Computed values

r²SCAN+rVV10 run on PrPd2In [Fm-3m, #225] (remark: 4f moments left out) finished: net magnetization = 0.00 μB per atom
DFT (r2SCAN) run on MgTiRuS4 [Imma], (110) surface (remark: perhaps lowered by a distortion) finished: γ_surf = 0.61 J/m2
DFT (r2SCAN) run on ScTiSbO6 [P42nm, #102], temperature: 300, grain: 20 finished: lattice thermal conductivity along the most conductive direction at room temperature (BTE, r2SCAN) = 12.88 W m-1 K-1, average lattice thermal conductivity κL at room temperature without isotope scattering (Boltzmann transport equation, r2SCAN) = 12.64 W m-1 K-1, relative weight of four-phonon processes in the scattering of heat-conducting phonons at room temperature (r2SCAN Boltzmann transport) = 3.5 %, Λ50 at room temperature (phonon BTE, r2SCAN) = 50.8 nm, κ_lat along the a axis at room temperature from the phonon Boltzmann equation in r2SCAN = 12.43 W m-1 K-1, κph(300 K) parallel to b from the Peierls–Boltzmann equation at the r²SCAN level = 12.43 W m-1 K-1
r²SCAN+rVV10 run on tungsten(IV) oxide [P63/mmc, #194] finished: shear modulus = 69 GPa, Young's modulus of elasticity = 173 GPa
DFT (r2SCAN) run on YCo3O6 [C2/c, #15] finished: formation energy = -1.96 eV per atom
hybrid DFT (HSE06) run on Hg2NbSbO6 [C2, #5] finished: calculated minimum direct energy gap = 3.15 eV, calculated energy gap including spin-orbit interaction = 3.16 eV, density = 6.52 g/cm³, energy above the convex hull of competing phases = 54 meV per atom
Boltzmann equation in the hybrid HSE06, with Ta's mass set to 92.9 run on zircon-type tantalum orthoborate, temperature: 300, mass of: Ta, mass: 92.9 finished: direction-averaged lattice thermal conductivity κ_lat at room temperature from the HSE06 phonon BTE with one element's atomic mass altered = 49.82 W m-1 K-1, lattice thermal conductivity along the most conductive direction at room temperature from the Boltzmann transport equation (HSE06, atomic mass of one element changed) = 59.30 W m-1 K-1, lowest directional κL at room temperature from the HSE06 phonon Boltzmann transport equation with one element's mass modified = 45.08 W m-1 K-1, ratio of maximum to minimum directional lattice thermal conductivity at room temperature from the Boltzmann transport equation with HSE06 and a modified atomic mass for one element = 1.32, isotopically pure κ_lat at room temperature (orientational average, phonon BTE, HSE06, mass substitution on one element) = 50.06 W m-1 K-1, average phonon linewidth-to-frequency ratio at room temperature from the HSE06 Boltzmann transport equation with the mass of one element altered = 0.57 %
hybrid DFT (HSE06) run on zincblende aluminium arsenide [F-43m, #216] finished: atomic volume = 23.0 Å3/atom [measured: volume 22.67 Å³/atom (diffraction)]
r²SCAN+rVV10 run on TeS2O8 [P-1] finished: highest zone-centre vibrational wavenumber excluding the longitudinal-optical (LO) shift = 1406 cm^-1, position of the strongest Raman peak between 120 and 400 cm⁻¹ = 329 cm^-1, dS/dΩ of the strongest Raman line within 120–400 cm⁻¹ = 274.5 10⁻⁹ per cm and steradian, area of the most intense Raman band in the 120–400 cm⁻¹ range as a percentage of the full-spectrum area = 18 %, total Raman scattering efficiency in the 120–400 cm⁻¹ range (excluding LO modes) = 692.1 10⁻⁹ per cm and steradian
DFT (r2SCAN) run on SnSb4As3 [P-3m1, #164] finished: bulk elastic modulus = 30 GPa
G0W0 from HSE06 with spin-orbit coupling run on MgGa2As2Se4 [R-3m, #166], start: HSE06 finished: classification margin from one-shot GW = 0.91 eV, E_inv (G0W0, negative for inverted bands) = 0.91 eV
DFT (r2SCAN) run on Tc2GaAlSi2 [P4mm, #99] finished: density = 7.20 g/cm³, energy above the convex hull of competing phases = -7 meV per atom, E_coh = 5.31 eV per atom
hybrid DFT (HSE06) run on rocksalt lutetium(III) nitride finished: calculated minimum direct energy gap = 1.63 eV, calculated energy gap including spin-orbit interaction = 0.84 eV, density = 11.66 g/cm³, energy above the convex hull of competing phases = -668 meV per atom [measured: smallest direct gap 1.55 eV (optical absorption edge), band gap 1.6 eV (rock-salt), density 11.592 g/cm³ (X-ray)]
DFT (r2SCAN) run on CaCdHf2O6 [R3, #146] finished: atomic volume = 13.3 Å3/atom
DFT (r2SCAN) run on La2ZrTiO4N2 [Pc, #7] finished: density = 6.35 g/cm³, energy above the convex hull of competing phases = 23 meV per atom, E_coh = 6.93 eV per atom
DFT (r2SCAN) run on Sc4TiO8 [Cm, #8] finished: formation energy = -3.72 eV per atom
an index that was given by hand run on half-Heusler NbIrGe [F-43m, #216], gap: HSE06, wavelength: 365, period: 100, width: 30, height: 150 (remark: with an index that was given by hand) finished: transmission of the wire grid at 365 nm = 58 %, film n at 365 nm = 4.03, imaginary refractive index k of the film at 365 nm = 2.47
r²SCAN+rVV10, without spin-orbit coupling, over all directions run on BeGa2S4 [I-4, #82] finished: effective mass of electrons = 0.70 m₀
r²SCAN+U run on Cu2Si2O5 [I4/mmm], (110) surface (remark: may be polar) finished: γ_surf = 1.19 J/m2
DFT (r2SCAN) run on FeNi2Pt [Cmcm, #63], (001) facet finished: electron work function = 5.11 eV
DFT (r2SCAN) run on LiSi3B2 [Cm] finished: density = 2.46 g/cm³, energy above the convex hull of competing phases = 216 meV per atom, E_coh = 4.59 eV per atom, D(EF) = 0.28 per eV per atom
r²SCAN+U run on Nd2CuSbO7 [Imma] (remark: 4f moments left out) finished: net magnetization = 0.00 μB per atom
r²SCAN+U run on Ba3CdCo2O6 [Pnma] finished: largest atomic magnetic moment = 2.44 μ_B, μ_0M_s = 0.00 T, energy change from FM to the most stable non-FM ordering = -54 meV per magnetic atom
r²SCAN, of the electrons alone, at long wavelengths run on KNa11Al4F24 [R3] finished: refractive index anisotropy (Δn) = 0.002, optical refractive index = 1.356